Crystal	Space group	System	Method	Calculated smallest direct gap [eV]	experiment
K3Cl2I	P-6m2	at 6 GPa	GW (G0W0 from LDA)	5.507	-
Sn3GeO8	Immm	+0.75% uniaxial strain along [010]	DFT (PBEsol)	0.330	-
NaMgBO3	C2/c	-0.5% uniaxial strain along [100]	HSE06@PBE	5.382	-
Au3CsO2	#164	-	GW (G0W0 from PBE)	3.366	-
AlGaO3	Pnma	-	HSE03	4.324	AlGaO3 (alloy, R-3c): band gap = 6.45 eV (film, XPS energy-loss onset)
Ge2CO6	C222	-	HSE06@PBE	4.957	-
ordered AlP0.5Sb0.5	#156	constrained to the Ga2PSb lattice	HSEsol	0.949	-
HfSe6Sn2	-	ultrathin sheet, +1.5% equibiaxial in-plane strain	DFT (PBEsol)	0.782	-
AlSb	-	under 0.5 GPa	HSE06+D3(BJ)	2.154	AlSb (zincblende, F-43m) at ambient pressure: smallest direct gap = 2.39 eV (0 K)
ordered In0.25Sc0.25Al0.5N	#111	constrained to the InGaAl2N4 lattice	hybrid DFT (HSE06)	4.017	-
Se10Sn4Zr	#164	constrained to the Sn4GeSe10 lattice	PBE+D3(BJ)	0.712	-
Zr2S2SeTe	-	sheet	r2SCAN+SOC	0.225	-
antiperovskite BiCa3N	#221	-	HSEsol	1.002	-
Bi2Sb4Se3Te6	-	ultrathin sheet, +1% equibiaxial in-plane strain	hybrid DFT (HSE06)	1.217	-
ordered CdS0.5Se0.5	#156	under biaxial strain of +0.75% in the (0001) plane	DFT (PBE)	0.798	-
ordered ZnS0.625Se0.375	#156	under biaxial strain of +3% in the (0001) plane	PBEsol+D3(BJ)	1.332	-
Bi2Ca2O5	#14	-	HSE06@PBE	2.962	-
β-N4Si3	-	under biaxial strain of +2.4% in the (0001) plane	hybrid DFT (HSE06)	5.955	unstrained N4Si3 (γ, spinel, Fd-3m): band gap = 5.05 eV (direct)
BiLi4O12TaV2	#146	under biaxial strain of +1.6% in the (0001) plane	r2SCANh	2.675	-
GeSe	P63mc	at 2 GPa	DFT (PBE)	0.974	GeSe (orthorhombic layered, Pnma) at ambient pressure: smallest direct gap = 1.21 eV (300 K, photoreflectance)
BaGeO3	P63mc	-	DFT (PBE)	3.012	-
YLuZr2O7	Imma	-	r2SCAN0	5.220	-
ordered Mg0.75Zn0.25O	#65	-	DFT (PBE)	3.227	-
Cd3MgS3Se	R3m	-	HSEsol	2.372	-